tetragonal ordered Mo0.5W0.5Si2 in P4/nmm, (001)-plane biaxial strain: +1% by SevenNet-l3i5 (machine-learned potential) → V/N 13.9 Å3/atom
tetragonal PbHg3Te4 in I-42m by GGA-PBEsol → V/N 37.4 Å3/atom
Fe3Pt2PdNi6 in Pmm2 by GGA-PBEsol → V/N 11.9 Å3/atom
orthorhombic SrFe2O4 in Imma by rigid-ion Morse (force field) (remark: doubtful: it relaxed to a cell whose proportions differ from the given one's by over 8%) → V/N 12.3 Å3/atom [experiment: SrFe2O4 (P21/c): volume = 14.32 Å³/atom (diffraction)]
tetragonal Ta5CoSi2 in P-4m2 by HSE → V/N 15.6 Å3/atom
V5RuGe2 in P-4m2, -2.4% uniaxial strain along [100] by GGA-PBEsol → V/N 12.8 Å3/atom
TiSn3S7Se in R3m, +1% uniaxial strain along [0001] by PET-MAD-S 1.6 (machine-learned potential) → V/N 23.4 Å3/atom
monoclinic ordered Ga0.25Sc0.75N in C2/m by r²SCAN → V/N 11.0 Å3/atom